ZrHfN2 [#187] by GGA-PBE -> near-Fermi-level density of states (DOS, window half-width ≈ 0.4 eV) 0.262 states/eV per atom
Bi4Mg4YbSr [#12] by GGA-PBEsol (remark: doubtful) -> E_form -0.6 eV/atom
WTaN2 [#25] by GGA-PBEsol (remark: doubtful: it includes the strain energy of another functional's geometry) -> E_form -0.8 eV/atom
SnBr4 [P21/c], at 2 GPa by GLLB-SC -> calculated min. direct gap 3.992 eV
cupric chloride [#166] by PBE+D3(BJ) -> average volume per atom 20 Å³ per atom [expt.: CuCl2 (C2/m): volume = 21.92 Å³/atom (diffraction)]
lanthanum scandate [#156] by SevenNet-l3i5 (machine-learned potential) -> average volume per atom 14 Å³ per atom [expt.: LaScO3 (Pnma): volume = 13.31 Å³/atom (diffraction)]
Hf2BiLiO6 [#121] by SCAN -> calculated min. direct gap 2.602 eV
InScY2N4 [#12], uniaxial [001] strain of +1.2% by r2SCAN0 -> calculated min. direct gap 3.474 eV
Zn6CdCaS8 [#111] by GGA-PBE -> effective mass of electrons 0.18 m₀
NbTa3Si4C8 [#119] by GGA-PBE -> calculated bandgap 0.0 eV
HfCr4C5 [R-3m] by PET-OMat-S (machine-learned potential) -> arithmetic mean of the Voigt and Reuss shear moduli 128.7 GPa, Hill Young's modulus EH 325.5 GPa, elastic stiffness constant C11 383.3 GPa, elastic stiffness constant C12 137.5 GPa, elastic stiffness constant C13 169.0 GPa, elastic stiffness constant C33 356.7 GPa
CoIn [#221] by GGA-PBEsol -> Debye temperature from elastic wave velocities 322.8 K